First-principles data

formula, symmetry, case, theory, volume [Å³/atom], experiment
Nb6RuPd, "Pm-3, No. 200", -, DFT (PBEsol), 16.8, -
Ba3Ag4Cd4, "Immm, No. 71", -, r2SCAN meta-GGA, 28.1, -
rock-salt InN, -, -, r²SCAN+rVV10, 12.5, InN (P63mc): volume = 15.39 Å³/atom (diffraction)
ordered MgSiAs1.5P0.5, "C2, No. 5", -, r2SCAN meta-GGA, 22.7, -
Sc2Rh3In, "P-3m1, No. 164", -, r2SCAN meta-GGA, 16.4, -
ArCo12Al38, "Cm, No. 8", spin-paired calculation, r2SCAN meta-GGA, 14.2, -
MnTa4C2S4, "P2/m, No. 10", -, r²SCAN+rVV10, 15.2, -
TiCu3Zn, "Cmcm, No. 63", -, r2SCAN meta-GGA, 12.8, -
Mg2SeS, P-4m2, -, r²SCAN+rVV10, 24.2, -
HfGe, "Pnma, No. 62", -, r2SCAN meta-GGA, 18.1, -
Ta18MoGe11, "C2, No. 5", -, r2SCAN meta-GGA, 16.6, -
ErIrO4, "P2_1/c, No. 14", -, r2SCAN meta-GGA, 11.9, -
Sc3Sb2S, "P-3m1, No. 164", -, r²SCAN+rVV10, 22.4, -
HfPtZn, "Pnma, No. 62", -, DFT (PBEsol), 16.8, -
Zr2Ti2Co2Ga5, "P2/m, No. 10", -, r2SCAN meta-GGA, 16.0, -
huntite-type LaSc3(BO3)4, -, -, HSE06 hybrid DFT, 11.1, LaSc3(BO3)4 (Cc): volume = 11.10 Å³/atom (diffraction)
HgNiO2, "R-3m, No. 166", -, r2SCAN meta-GGA, 12.7, -
SmZn3P3, "P6_3/mmc, No. 194", -, r2SCAN meta-GGA, 19.7, -
YCu2Ga2, "P4/nmm, No. 129", -, r2SCAN meta-GGA, 16.8, -
N2SeS2O2, "C2/c, No. 15", -, r²SCAN+rVV10, 17.4, -
Ba3Si2B6O16, "P-1, No. 2", -, r²SCAN+rVV10, 11.3, "volume = 11.49 Å³/atom (298 K, diffraction)"
AgCu3Ga4Te8, "P1, No. 1", -, r²SCAN+rVV10, 27.7, -
olivine-type LiNiPO4, -, -, r²SCAN+rVV10, 9.6, volume = 9.81 Å³/atom (diffraction)
MgHf15Si16, "Cm, No. 8", -, r2SCAN meta-GGA, 17.0, -